Calculated properties

Calculations on Ta2Te3 [C2/m] with optB86b-vdW yield a volume of 26.2 Å³ per atom. Measurements on it find a volume of 25.83 Å³/atom (diffraction).
With r2SCAN, we obtain for orthorhombic V2CeO5 [Pbam, #55] a volume of 11.8 Å³ per atom.
With r2SCAN, we obtain for alpha-PbO2-type CaCl2 a volume of 27.8 Å³ per atom. Experiment gives CaCl2 (Pnnm) a volume of 28.09 Å³/atom (diffraction).
Calculations on triclinic Al3Ca3N5 [P-1, #2] with r2SCAN+rVV10 yield a volume of 13.1 Å³ per atom.
Calculations on Rh2ZnH2 [I4/mmm] with r2SCAN yield a volume of 9.1 Å³ per atom.
With r2SCAN+rVV10, we obtain for P2-CoNaO2 a volume of 9.2 Å³ per atom.
Calculations on tetragonal PbIn2Pt9 [P4/mmm, #123] with r2SCAN yield a volume of 16.5 Å³ per atom.
Calculations on tetragonal HfTe4 [P4/mcc, #124] with r2SCAN+rVV10 yield a volume of 31.3 Å³ per atom.
With r2SCANh, we obtain for rhombohedral Nb2Sr3O8 [R-3m, #166] a volume of 15.6 Å³ per atom.
Calculations on rhombohedral Ta4C2N [R-3m, #166] with r2SCAN yield a volume of 12.2 Å³ per atom.
Calculations on hexagonal Pd2SbTe [P-6m2, #187] with r2SCAN yield a volume of 21.3 Å³ per atom.
With r2SCAN+rVV10, we obtain for orthorhombic ZnK2Si2O6 [C2221, #20] a volume of 14.0 Å³ per atom. Experimentally, it has a volume of 14.29 Å³/atom (293 K, diffraction).
Calculations on trigonal AgRh2 [P-3m1, #164] with r2SCAN yield a volume of 14.8 Å³ per atom.
Calculations on Sc2GeTe [R-3m] with r2SCAN yield a volume of 23.4 Å³ per atom.
Calculations on monoclinic Dy2C3N6 [C2/m, #12] with rev-vdW-DF2 yield a volume of 12.6 Å³ per atom.
With r2SCAN, we obtain for hexagonal ZrGeSi [P-6m2, #187] a volume of 17.8 Å³ per atom.